Calculated properties

| Formula | Space group | Case | Theory | Remark | Result | lab value |
|---|---|---|---|---|---|---|
| tetragonal Pd3In4 | P4/mmm | - | GGA-PBEsol | - | phonon-limited resistivity along the most conductive direction at room temperature 12.36 μΩ-cm; ratio of the largest to the smallest principal resistivity 1.04; resistivity due to phonon scattering at 77 K, calculated with Ziman's formula 2.76 μΩ-cm; temperature coefficient of the phonon-limited resistivity at room temperature 0.34 % per K; Drude relaxation time at room temperature 7.7 fs; ħω_p (PBEsol) 7.07 eV | - |
| KPN2 | I-42d | - | r²SCAN | - | mass density 3.29 g/cc; ΔE vs. competing phases -56 meV per atom; cohesive energy per atom 4.16 eV atom⁻¹ | - |
| rhombohedral KCl2F | R3m | - | HSE | - | atomic volume 29 A^3/atom | - |
| tetragonal In2SbTe | P4/mmm | - | r²SCAN+rVV10 | - | atomic volume 29 A^3/atom | - |
| cubic ScIr2Al | Fm-3m | - | r²SCAN | - | minimum over directions of the r2SCAN phonon-limited resistivity ρ at room temperature 8.40 μΩ-cm; resistivity anisotropy ρ_max/ρ_min (r2SCAN) 1; r2SCAN electron-phonon resistivity at 77 K in the Ziman approximation 1.15 μΩ-cm; phonon-limited temperature coefficient of resistivity α (r2SCAN, 300 K) 0.39 % per K; τ_Drude (300 K, r2SCAN) 232.3 fs; plasma energy ħω_p (r2SCAN) 1.58 eV | - |
| rhombohedral MgPt2Al4 | R-3m | - | r²SCAN | - | ΔE_f -0.8 eV atom⁻¹ | - |
| rhombohedral Nb2CN | R-3m | - | r²SCAN | - | solar absorptivity of a planar surface 34 %; plasmonic figure of merit −ε′/ε″ at 800 nm 0.17; optical reflectivity at a wavelength of 800 nm 69 %; luminous transmittance in daylight (10 nm film) 23 %; variation of reflectance R with polarisation at 800 nm 13 points; median-to-maximum ratio of the plasma frequencies along the three principal axes 1 | - |
| orthorhombic Li2PbO2 | Fdd2 | - | PBE, averaged at 300 K | - | avg. m_h* 1.892 m_0 | - |
| LiScS2 | R-3m | - | r²SCAN+rVV10 | - | orientation-averaged dn/dp 15.22 10⁻³ per GPa; maximum stress-optic constant C 6.45 per TPa; largest longitudinal-mode acousto-optic figure of merit 14.9 10⁻¹⁵ s³/kg; highest value of the Brillouin figure n⁷p²/(ρv) 753 10⁻⁹ m² s/kg | - |
| BaCd5Zn2 | Immm | - | r²SCAN | - | ΔE_f -0.2 eV atom⁻¹ | - |
| YB2C2 | Pbam | - | GGA-PBEsol | - | mean linear thermal expansion coefficient at room temperature (full QHA, PBEsol) 5.0 ppm/K; magnitude ratio of negative to positive mode contributions to the CTE at room temperature (PBEsol) 0.0 % | - |
| hexagonal YCdGa | P-6m2 | - | r²SCAN | - | mass density 6.74 g/cc; ΔE vs. competing phases 81 meV per atom; cohesive energy per atom 3.21 eV atom⁻¹; DOS(E_F) 0.53 per eV per atom | - |
| monoclinic NaSbTe2 | Cc | - | r²SCAN+rVV10 | - | atomic volume 32 A^3/atom | - |
| tetragonal Na7InS3 | I4/mmm | wavelength: 633, thickness: 10 | PBEsol, for the best-conducting or the mean polarisation | - | lowest plasmon energy ħω_p (highest-conductivity or averaged polarization) 2.02 eV | - |
| cubic Na6Mg2(CO3)4(SO4) | Fd-3 | - | r²SCAN | - | ΔE_f -2.0 eV atom⁻¹ | - |
| tetragonal SnS | P4/nmm | - | r²SCAN+rVV10 | without LO-TO splitting | highest optical phonon frequency at Γ 269 cm⁻¹ | - |
| Ho3AlC | Pm-3m | - | r²SCAN | - | atomic volume 23 A^3/atom | - |
| tetragonal Na2SrTa2O7 | I4/mmm | - | r²SCAN | - | mass density 6.31 g/cc; ΔE vs. competing phases 16 meV per atom; cohesive energy per atom 6.27 eV atom⁻¹ | - |
| orthorhombic PaWB2 | Pnma | - | r²SCAN | - | net magnetization 0.0 μB/atom | - |
| orthorhombic Pb(NO3)F | Amm2 | wavelength: 1064 | crystal optics for second-harmonic generation (r²SCAN+rVV10's bands, shifted to HSE06's gap) | - | birefringent walk-off at the best phase-matching orientation for a 1064 nm pump 4.9 °; double refraction for 1064 nm light 0.216; shortest phase-matching SHG output wavelength 294 nm | - |
| monoclinic CdCl | C2/m | - | r²SCAN+rVV10 | - | mass density 4.82 g/cc; cohesive energy per atom 2.33 eV atom⁻¹ | - |
| monoclinic MgCuSn3P5 | C2 | - | r²SCAN+rVV10 | - | m_e* 0.10 m_0 | - |
| PdCuZn | P4mm | - | r²SCAN | - | theoretical electronic band gap 0.0 eV | - |
| orthorhombic LaTaO4 | - | - | r²SCAN+rVV10 | - | theoretical electronic band gap 3.8 eV | - |
| CrSeBr | P42/mmc | - | r²SCAN | the magnetic order is undecided | net magnetization 1.0 μB/atom | - |
| tetragonal Sr2MnZnSb2F2 | P-4m2 | - | HSE | - | theoretical electronic band gap 1.5 eV | - |
| orthorhombic MoO3 | Cmcm | - | r²SCAN+rVV10 | - | theoretical electronic band gap 1.8 eV | MoO3 (Pnma): band gap 2.8 eV (powder, diffuse reflectance) |
| SrReCdH7 | Imm2 | - | r²SCAN | - | mass density 5.83 g/cc; ΔE vs. competing phases 99 meV per atom; cohesive energy per atom 2.89 eV atom⁻¹ | - |
| trigonal Mg3NiPt2Sn3 | P3m1 | - | r²SCAN, from the optical spectrum | - | plasma frequency ω_p of the free electrons 6.61 eV | - |
| NaBaAlH6 | F-43m | - | r²SCAN | - | ε_inf 3.63; minimum optical phonon frequency at q = 0 90 cm⁻¹; highest Γ-point phonon frequency including LO–TO splitting 1546 cm⁻¹; average polar-mode frequency ⟨ω⟩ 126 cm⁻¹ | - |
| CsCuZrCl6 | R3m | - | r²SCAN+rVV10 | - | atomic volume 30 A^3/atom | - |
| orthorhombic LiAlF4 | Cmmm | - | r²SCAN | - | ε_inf 1.97 | - |